formula  symmetry  functional  remark  formation energy from the elements [eV/atom]  experiment
PdSn2  No. 225  r2SCAN+SOC  -  -0.34  PdSn2 (I41/acd): formation enthalpy = -0.518 eV per atom (at 300 K, by direct drop calorimetry)
MnAl12  Im-3  HSE06 hybrid DFT  -  0.04  -
NaMgAs  No. 129  DFT-LDA  doubtful: it includes the strain energy of another functional's geometry  -0.64  -
Tl3TeCl  No. 12  DFT-LDA  doubtful: it includes the strain energy of another functional's geometry  -0.45  -
Cs2ScCl5  No. 123  SCAN+rVV10  -  -2.48  -
SrZnAs  No. 12  DFT (PBEsol)  -  -0.76  -
La2Pt2Al  No. 71  MS-B86bl  -  -1.06  -
V6Mo3TiCr2  No. 71  PET-OMat-S (machine-learned potential)  -  -0.05  -
BaMg4Ga2Sn  No. 123  vdW-DF3-opt1  -  -0.34  -
NbZn2Ag  No. 123  r2SCAN+SOC  -  -0.09  -
ZnNiP  No. 139  HSE06 hybrid DFT  doubtful: it includes the strain energy of another functional's geometry  -0.40  -
SrCdSn2O6  R3  DFT-LDA  -  -2.15  -
ordered Hf0.5Ti0.5Al2  No. 216  DFT (PBEsol)  -  -0.38  -
ordered CsAuZnTe1.5Se0.5  No. 8  HSE06 hybrid DFT  -  -0.75  -
Nb5AlC2  No. 187  SCAN  doubtful: it includes the strain energy of another functional's geometry  -0.45  -
In4B2As3Sb3  No. 156  TM  -  0.39  -